1. Hf5TaVC3 [P3m1]: HSE06 net magnetic moment μ 0.18 μB/atom
2. NiRuF6 [P312], -2% uniaxial strain along [1-100]: HSE06 net magnetic moment μ 0.50 μB/atom
3. GaAlZnCoSc4 [R3m, #160]: MVS net magnetic moment μ 0.08 μB/atom
4. Ga2Fe2O5 [P-3m1, #164], AFM, alternating (11-20) planes: r2SCAN net magnetic moment μ 0.00 μB/atom
5. SnCoRu2 [F-43m, #216], in the unit cell of Fe2CoSn: r2SCAN net magnetic moment μ 1.05 μB/atom
6. mercury chromite [I41/amd, #141], biaxially strained by -3% in the (100) plane: r2SCAN net magnetic moment μ 0.00 μB/atom
7. Hf2VSeS5 [Cm, #8]: rVV10+SOC net magnetic moment μ 0.11 μB/atom
8. HfCr4Zn3 [P4/mmm]: r2SCAN (remark: not the ground state) net magnetic moment μ 1.64 μB/atom
9. cubic double perovskite strontium ferromolybdate: r2SCAN+rVV10 net magnetic moment μ 0.40 μB/atom [observed: Sr2FeMoO6 (orthorhombic): saturation moment per atom = 0.36 μB]
10. IrRuNb2O8 [Imm2, #44]: r2SCAN+SOC net magnetic moment μ 0.08 μB/atom
11. GaCo2Mg2 [Immm, #71]: PBEsol net magnetic moment μ 0.21 μB/atom
12. Co3DyB2 [P6/mmm, #191]: PBEsol+SOC net magnetic moment μ 0.85 μB/atom [observed: saturation moment per atom = 1.267 μB (5 K, SQUID magnetometry)]
13. PtPd4Mn [C2/m, #12], biaxially strained by +2% in the (001) plane: HSE06 net magnetic moment μ 0.14 μB/atom
14. Pt2Fe2V [C2/m, #12]: PBEsol (remark: doubtful) net magnetic moment μ 0.90 μB/atom
15. americium phosphide [R-3m, #166]: SCAN+rVV10 (remark: not the ground state) net magnetic moment μ 0.00 μB/atom
16. CuPtCe2Mg4 [Amm2, #38], under +2.25% shear between [100] and [010]: mBEEF net magnetic moment μ 0.32 μB/atom
17. Heusler TiCo2Al [Fm-3m], +3% uniaxial strain along [001], other dimensions held: WC net magnetic moment μ 0.25 μB/atom [observed: unstrained TiCo2Al (L2_1, Fm-3m): saturation moment per atom = 0.177 μB]
18. BiSn2Ag6Co3 [P3m1, #156]: r2SCAN (remark: doubtful) net magnetic moment μ 0.32 μB/atom
19. Rh2UGe2 [P4/nmm, #129]: HSE06 (remark: not the ground state) net magnetic moment μ 0.49 μB/atom
20. ZrTaNbMoS8 [Pmm2]: TM (remark: doubtful: a missing or small moment may come from starting with too little spin, or none) net magnetic moment μ 0.00 μB/atom
21. NiCoFe2 [P4/mmm, #123], biaxially strained by -4.5% in the (110) plane: r2SCAN net magnetic moment μ 2.01 μB/atom
22. VPSe [Immm, #71], +2.25% biaxial strain in (001), no Poisson relaxation: PBEsol net magnetic moment μ 0.11 μB/atom
23. NbMn2S4 [C2/m, #12], in the unit cell of Mn2VS4: r2SCAN net magnetic moment μ 1.29 μB/atom
24. RhKF6 [R-3, #148]: HSE06 net magnetic moment μ 0.25 μB/atom
25. EuMg2 [P6/mmm]: N12 net magnetic moment μ 2.39 μB/atom
26. CrLa2MgO6 [R-3, #148], biaxially strained by +1.6% in the (0001) plane: r2SCAN net magnetic moment μ 0.20 μB/atom
27. NiFe7 [P2/m, #10]: HSE06 net magnetic moment μ 2.54 μB/atom
28. ReSnTe4 [C2/m, #12]: HSE06 net magnetic moment μ 0.31 μB/atom
29. Ba2MnMoO6 [Fm-3m], at 10 GPa: r2SCAN net magnetic moment μ 0.47 μB/atom
30. Fe3Cu4 [R3], +3% biaxial strain in the (10-10) plane: HSE12 (remark: doubtful: the cells may be in different spin or electronic states, so their differences needn't come from the stated change) net magnetic moment μ 1.36 μB/atom
31. cesium vanadium trichloride [P63/mmc, #194], biaxially strained by +1.5% in the (0001) plane: vdW-DF2 (remark: doubtful: the run may have ended in a false, metastable or unconverged electronic or spin state) net magnetic moment μ 0.45 μB/atom
32. PtCo2Fe5 [R3m, #160], biaxially strained by +4.5% in the (0001) plane: MVS net magnetic moment μ 2.39 μB/atom